Calculated properties

| crystal | space group | case | functional | remark | result | experiment |
|---|---|---|---|---|---|---|
| ScPb2SbO6 | P4/mmm | +3.6% biaxial strain in the (100) plane, other dimensions held | r2SCAN+rVV10 | - | calculated smallest direct gap 2.524 eV | - |
| GaInO$_{3}$ | Cm, monoclinic | +3% biaxial strain in the (100) plane, other dimensions held | GGA-PBE | - | mean distance to the nearest neighbour 2.011 Å; shortest distance from Ga to its first shell of neighbours 1.931 Å; longest distance from Ga to its first shell of neighbours 2.205 Å | - |
| RuW | Cmmm, orthorhombic | on the lattice of WMo | PET-MAD-S 1.6 (machine-learned potential) | without LO-TO splitting | top optical phonon 166 cm-1 | - |
| ordered In$_{0.4}$Ga$_{0.6}$P | R3m, rhombohedral | - | LDA | - | mean electron mass 0.10 m_e | - |
| VHfN$_{2}$ | P-6m2, hexagonal | - | TPSS | doubtful: it includes the strain energy of another functional's geometry | energy of formation -1.31 eV/atom | - |
| Mo$_{5}$Ge$_{3}$ | I4/mcm, tetragonal | +1.6% biaxial strain in the (001) plane, other dimensions held | GGA-PBE | - | density of states within about 0.4 eV of the Fermi level 0.695 states/eV per atom; energy relative to the unstrained cell 12.25 meV/atom; mean in-plane stress, positive in tension 7.641 GPa | - |
| ordered Sn$_{0.5}$Ge$_{0.5}$Se$_{0.5}$Te$_{0.5}$ | Pmn2$_{1}$, orthorhombic | +1% uniaxial strain along [001] | rev-vdW-DF2 | - | energy relative to the unstrained cell 0.142 meV/atom; uniaxial stress, positive in tension 0.205 GPa | - |
| MnP-type NiSi | Pnma, orthorhombic | +2.4% biaxial strain in the (001) plane | LDA | - | density of states within about 0.2 eV of the Fermi level 0.237 states/eV per atom; energy relative to the unstrained cell 12.32 meV/atom; mean in-plane stress, positive in tension 6.833 GPa | - |
| Ti$_{2}$LaLiO$_{6}$ | I-42m, tetragonal | at 6 GPa | mBJ | - | hole mass (harmonic mean over directions) 2.870 m_e | - |
| ceria (CeO2) | Fm-3m | - | MACE-MPA-0 (machine-learned potential) | - | volume 13.6 Å³/atom | volume 13.20 Å³/atom (diffraction) |
| Ba2Mn2Sb2O | P63/mmc | on the lattice of Ba2Mn2Bi2O | GGA-PBEsol | - | net moment 1.39 μB/atom | - |
| PtCoSi$_{2}$ | Pmn2$_{1}$, orthorhombic | - | SevenNet-l3i5 (machine-learned potential) | without LO-TO splitting | top optical phonon 395 cm-1 | - |
| GeSi2 | P3m1 | on the lattice of SnSi2 | r²SCAN | - | shear modulus (Hill average) 51.90 GPa; Young's modulus (Hill average) 106.2 GPa; elastic constant C11 110.1 GPa; elastic constant C12 3.61 GPa; elastic constant C13 -1.62 GPa | - |
| wurtzite AlSb | - | -0.5% biaxial strain in the (11-20) plane | GGA-PBEsol | - | energy relative to the unstrained cell 0.520 meV/atom; mean in-plane stress, positive in tension -0.541 GPa | - |
| Hf$_{3}$Si$_{3}$N$_{8}$ | P-6, hexagonal | - | HSE03 | - | calculated band gap 3.13 eV | - |
| Al$_{2}$Ni$_{7}$Ge$_{2}$ | P-6m2, hexagonal | - | GGA-PBEsol | - | volume 11.9 Å³/atom | - |
| cubic ZrO2 | Fm-3m | - | PBEsol+SOC | - | calculated smallest direct gap 3.700 eV | ZrO2 (monoclinic, P21/c): smallest direct gap 5.3 eV (electron energy loss spectroscopy) |
| SnTiCd$_{2}$O$_{6}$ | R3, rhombohedral | -0.8% biaxial strain in the (0001) plane | r²SCAN | - | strain normal to the (0001) plane 0.836 % | - |
| Sr2HfMnO6 | P4/mmm | on the lattice of Sr2HfTiO6 | GGA-PBE | - | mean distance to the nearest neighbour 2.133 Å; mean distance from the Mn site to its 6 nearest neighbours 1.985 Å | - |
| bcc As | - | at 0.5 GPa | GGA-PBE | - | lattice constant a 3.356 Å; density 6.584 g/cm³; mean distance to the nearest neighbour 2.906 Å; mean distance from the As site to its 8 nearest neighbours 2.906 Å | As (gray arsenic (α), R-3m) at ambient pressure: density 5.73 g/cm³ |
| stannite SnZnCu$_{2}$S$_{4}$ | - | - | HSE | - | calculated band gap 1.01 eV | - |
| NaLiTa2S6 | Cmmm | - | GGA-PBEsol | - | density of states within about 0.2 eV of the Fermi level 0.190 states/eV per atom | - |
| ordered Al$_{2}$Se$_{1.5}$Te$_{1.5}$ | P2/m, monoclinic | +1.5% biaxial strain in the (001) plane, other dimensions held | PBE+D3(BJ) | - | mean distance to the nearest neighbour 2.605 Å; shortest distance from Te to its first shell of neighbours 2.659 Å; longest distance from Te to its first shell of neighbours 2.891 Å | - |
| SnCrO5 | I4mm | at 1.5 GPa | GGA-PBE | doubtful | lattice constant a 5.185 Å; lattice constant c 8.945 Å; density 3.462 g/cm³; mean distance to the nearest neighbour 1.767 Å; mean distance from the Cr site to its 5 nearest neighbours 1.742 Å | - |
| ordered Mg$_{0.5}$Zn$_{0.5}$O | P3m1, trigonal | - | GW (G0W0@PBE) | - | calculated smallest direct gap 3.516 eV | Mg0.5Zn0.5O (alloy, P63mc): band gap 4.5 eV (film) |
| Al$_{3}$P$_{2}$As | Pmm2, orthorhombic | +1.2% shear strain between [001] and [100] | GGA-PBE | - | mean distance to the nearest neighbour 2.398 Å; shortest distance from P to its first shell of neighbours 2.380 Å; longest distance from P to its first shell of neighbours 2.406 Å | - |
| CuNaClI | R3m, rhombohedral | at 2 GPa | PET-OMat-S (machine-learned potential) | - | volume 25.2 Å³/atom | - |
| FeMnLi$_{2}$O$_{4}$ | P2, monoclinic | +0.75% uniaxial strain along [010] | GGA-PBEsol | - | volume 8.7 Å³/atom | - |
| Na2Si2O5 | Ccc2 | +1% biaxial strain in the (001) plane, other dimensions held | r²SCAN | doubtful | hole mass (harmonic mean over directions) 3.891 m_e | - |
| Co$_{8}$NbTi$_{3}$ | R3m, rhombohedral | - | SevenNet-l3i5 (machine-learned potential) | - | elastic constant C44 56.25 GPa; Poisson's ratio (Hill average) 0.346; longitudinal speed of sound in a polycrystal 5.818 km/s; transverse speed of sound in a polycrystal 2.820 km/s; elastic Debye temperature 407.9 K | - |
| 6H-ZnS | P6$_{3}$mc, hexagonal | -1.5% biaxial strain in the (0001) plane | GGA-PBE | - | strain normal to the (0001) plane 0.912 % | - |
| CoPtGeSi | Pmn2$_{1}$, orthorhombic | - | GGA-PBE | - | energy of formation -0.45 eV/atom | - |